compound & symmetry & system & theory & result & expt. \\
\hline
CaRu$_2$Ge$_2$ & Fddd & - & r2SCAN & shear modulus G 39 GPa; Young's modulus E 104 GPa & - \\
TiTa$_6$V$_{12}$WS$_{38}$ & P1 & - & r2SCAN & formation energy from the elements -1.14 eV/atom & - \\
NaSrB$_2$S$_4$ & I4/mcm & (105) facet & r2SCAN & specific surface energy 0.01 J/m2 & - \\
GdRu$_2$Si$_2$ & I4/mmm & - & r2SCAN & average surface energy γ$_{avg}$ of the Wulff particle 1.95 J/m2; proportion of the equilibrium particle surface occupied by the dominant facet type 42 %; flatness of the minimum-surface-energy crystal shape 1.5; elongation of the equilibrium crystal habit 1; sphericity of the Wulff shape 0.93; 5 nm particle formation energy -0.679 eV/atom & - \\
Nb$_7$Pd$_4$Pt$_{12}$Au$_4$ & Cm & - & r2SCAN & shear modulus G 80 GPa; Young's modulus E 214 GPa & - \\
ScGaAl$_2$O$_6$ & Pna2$_1$ & - & r2SCAN & bulk elastic modulus 174 GPa & - \\
W3Te2Se4 & C2/m & - & r2SCAN & formation energy from the elements -0.40 eV/atom & - \\
Zr7Ni4Pd21 & P63/mmc & - & r2SCAN & density 10.45 g/cc; formation energy with respect to competing phases 56 meV per atom; cohesive energy per atom 5.20 eV/atom; electronic density of states at the Fermi level N(E$_F$) 0.17 per eV per atom & - \\
Sc$_4$TaC$_4$ & R$\bar{3}$m & He$_\text{i}$ & r2SCAN & binding energy (BE) of one additional He atom -0.79 eV; ΔV on adding one He atom -0.2 Å3; ΔM$_{tot}$ of the cell on adding one He atom 0.90 Bohr magnetons & - \\
beryllium nitride & P6$_3$/mmc & - & HSE06 & calculated band gap 4.66 eV & Be3N2 (Ia-3): band gap 3.8 eV (film, ellipsometry) \\
K$_3$Ba$_{70}$(BO$_3$)$_{24}$P$_{23}$ & P$\bar{3}$m1 & - & r2SCAN & V/N 22.6 Å^3/atom & - \\
Rb$_2$CuVSe$_4$ & Fddd & - & r2SCAN+rVV10 & V/N 28.7 Å^3/atom & - \\
NaTl$_2$CrF$_6$ & Fm$\bar{3}$m & - & r2SCAN+U & average surface energy γ$_{avg}$ of the Wulff particle 0.40 J/m2; proportion of the equilibrium particle surface occupied by the dominant facet type 62 %; flatness of the minimum-surface-energy crystal shape 1; elongation of the equilibrium crystal habit 1; sphericity of the Wulff shape 0.95; 5 nm particle formation energy -2.635 eV/atom & - \\
PdTe$_3$ & P6$_3$mc & - & r2SCAN+rVV10 & bulk elastic modulus 41 GPa & - \\
Ba$_3$Nb$_2$VO$_9$ & P$\bar{3}$m1 & - & r2SCAN & bulk elastic modulus 148 GPa & - \\
K$_2$Ag(HF$_2$)I$_2$ & C222$_1$ & (021) facet & r2SCAN+rVV10 & specific surface energy 0.29 J/m2 & - \\